Calculated properties

| Formula | Space group | System | Functional | Remark | Result | expt. |
|---|---|---|---|---|---|---|
| LiGaI₄ | P2₁/c, #14 | (103̄) facet | r²SCAN+rVV10 | perhaps lowered by a distortion | surface energy σ 0.1 J/m^2 | - |
| FeNi2Ge3 | Pnma | (301) surface | DFT-r2SCAN | - | vacuum work function 4.8 eV | - |
| Ga₂WN₄ | P4̄2m, #111 | - | DFT-r2SCAN | - | volumetric mass density 6.92 g/cm3; energy relative to competing phases 287 meV atom⁻¹; cohesive energy per atom 4.97 eV per atom | - |
| Cr4Al | R-3m | - | DFT-r2SCAN | - | ΔH_f -0.1 eV per atom | - |
| SrIr2O5 | Pmma | - | DFT-r2SCAN | - | ΔH_f -1.5 eV per atom | - |
| ZnFeO₂ | Amm2, #38 | - | r²SCAN+U | - | volumetric mass density 5.48 g/cm3; energy relative to competing phases 60 meV atom⁻¹ | - |
| Y5Sb3O14 | Pm | - | DFT-HSE06 | - | theoretical direct gap E_g^dir 4.14 eV; theoretical E_g (with SOC) 3.76 eV | - |
| calcite-type ScBO₃ | - | - | DFT-r2SCAN | - | ΔH_f -3.3 eV per atom | - |
| V₂Au₃P₃ | C2/m, #12 | - | r²SCAN+rVV10 | - | energy relative to competing phases 63 meV atom⁻¹ | - |
| ZnInGaS4 | I-4 | - | r²SCAN+rVV10 | - | volume 22 Å³/atom | - |
| PbBr₂ | Fm3̄m, #225 | - | DFT-HSE06 | - | theoretical direct gap E_g^dir 3.85 eV | PbBr2 (Pnma): band gap = 4.1 eV (8 K, two-photon excitation spectroscopy) |
| K₂AuBi | Cmcm, #63 | - | r²SCAN+rVV10 | - | volume 34 Å³/atom | - |
| Ta₂Bi₂O | P1, #1 | - | r²SCAN+rVV10 | - | ΔH_f -0.8 eV per atom | - |
| Zn3TeSe2O4 | P1 | - | r²SCAN+rVV10 | - | ΔH_f -1.1 eV per atom | - |
| HgGaTeSeI | Cm, #8 | - | r²SCAN+rVV10 | - | volume 32 Å³/atom | - |
| TiGeSb2S6 | P6322 | - | optB86b-vdW | - | magnetization M 0.0 μB/atom | - |
| CaCuO₂ | C2/m, #12 | - | r²SCAN+U | - | volume 12 Å³/atom | - |
| NiCoIr₂O₆ | Pmn2₁, #31 | - | r²SCAN+U | - | largest atom-resolved magnetic moment 2.52 Bohr magnetons; saturation magnetisation μ_0M_s 0.00 T; spin polarization ratio at the Fermi energy (absolute value) 0.00 %; E(lowest non-FM order) − E(FM) -38 meV per magnetic atom | - |
| GeIrF₈ | P3₁21, #152 | - | r²SCAN+rVV10 | - | volumetric mass density 5.83 g/cm3; energy relative to competing phases 7 meV atom⁻¹; cohesive energy per atom 3.95 eV per atom | - |
| Te₂S₅ | P2/c, #13 | - | r²SCAN+rVV10 | - | volume 27 Å³/atom | - |
| FeCo₃Rh₄Si₄ | Pm, #6 | - | DFT-PBEsol | - | volume 12 Å³/atom | - |
| LaAu₂Sb₂ | P4/nmm, #129 | - | r²SCAN+rVV10 | - | volume 25 Å³/atom | - |
| HB₃O₅ | Cc, #9 | - | a learned potential, on a structure that the potential relaxed and DFT didn't | - | mean atomic volume of the structure optimised with a machine-learned potential and not with DFT 6.99 Å³/atom; E_f (MLIP energy and geometry, not DFT-relaxed) -2.392 eV per atom; machine-learned force field energy above the hull of competing phases (MLFF-optimised geometry, not optimised by DFT) 44 meV atom⁻¹ | - |
| AlN₃ | C2, #5 | - | DFT-r2SCAN | - | volumetric mass density 0.43 g/cm3; energy relative to competing phases 1370 meV atom⁻¹; cohesive energy per atom 3.94 eV per atom | - |